Computed values

1. rock-salt CdS (Fm-3m), +2.4% biaxial strain in the (111) plane: SCAN+rVV10 average volume per atom 20.6 Å³/atom [lab value: unstrained CdS (F-43m): volume = 24.81 Å³/atom (diffraction)]
2. AuRbF6 (R-3, rhombohedral), (0001) biaxial strain, ε = -0.5%: r²SCAN average volume per atom 15.5 Å³/atom
3. Mo5Ta3 (Imm2, orthorhombic): EAM (force field) average volume per atom 16.4 Å³/atom
4. In2Sc2P3F3 (C2, monoclinic): PBEsol average volume per atom 20.0 Å³/atom
5. HfGa2MgO6 (R3, rhombohedral): SevenNet-0 (machine-learned potential) average volume per atom 10.9 Å³/atom
6. PbAg2SSe2 (Cmc21, orthorhombic): PET-OMAD-S (machine-learned potential) average volume per atom 26.8 Å³/atom
7. TaSiGe (P3112, trigonal): HSE06 average volume per atom 15.2 Å³/atom
8. SnGe (Amm2): PET-OMAD-S (machine-learned potential) average volume per atom 22.7 Å³/atom
9. Hf3GeO8 (Cmmm, orthorhombic): r²SCAN average volume per atom 10.4 Å³/atom
10. Cd3BeTeSe3 (R3m, rhombohedral): r²SCAN average volume per atom 27.0 Å³/atom
11. AlTlAgLiS4 (I-4, tetragonal): r²SCAN average volume per atom 22.4 Å³/atom
12. Ga4B3As7 (R3): MACE-MPA-0 (machine-learned potential) average volume per atom 19.0 Å³/atom